Calculated properties

ZrTe5 [Cmcm, orthorhombic], Mo substituting for Zr, 1 out of 6 by PET-OMat-S (machine-learned potential) (remark: doubtful: it includes the strain energy of another functional's geometry) -> substitutional energy 2.94 eV
alpha-GeS, 2D sheet, layer count 3 by LDA+SOC -> E_vac − E_VBM 5.12 eV; vs experiment: GeS (orthorhombic (GeS-type, Pnma)): ionisation energy 5.7 eV (photoemission)
Cs4Sn3PbBr12 [Im-3m, cubic] by PBEsol -> average volume per atom 38.8 Å³/atom
2H-WSSe [P6_3mc, hexagonal], neutral native W interstitial, 24 atoms/cell by r2SCAN (remark: doubtful: the cells may differ in a second way, such as a distortion that only some of them made, so their differences needn't come from the stated change) -> calculated energy gap between occupied and unoccupied states 0.000 eV
corundum-type In2O3 [R-3c, rhombohedral] by HSEsol -> calculated Eg 2.61 eV; vs experiment: optical gap 3.7 eV (corundum (α))
AgZn2 [P63/mmc], (10-10) surface, 4.4 Å film by r2SCAN (remark: doubtful) -> density of states N(E) averaged over approximately EF ± 0.2 eV 0.334 states/eV per atom
Ti3Nb2CN4 [Cm, monoclinic], neutral Nb vacancy (next to 2 C and 4 N), 30 atoms/cell by r2SCAN -> mean radial displacement of the defect's first coordination shell (positive outward) 0.038 Å, displacement d_max of the most displaced host atom 0.142 Å
Zr5C2N3 [R-3m, rhombohedral], S substituting for C, 1 out of 8 by LDA (remark: doubtful: it includes the strain energy of another functional's geometry) -> substitutional energy -0.34 eV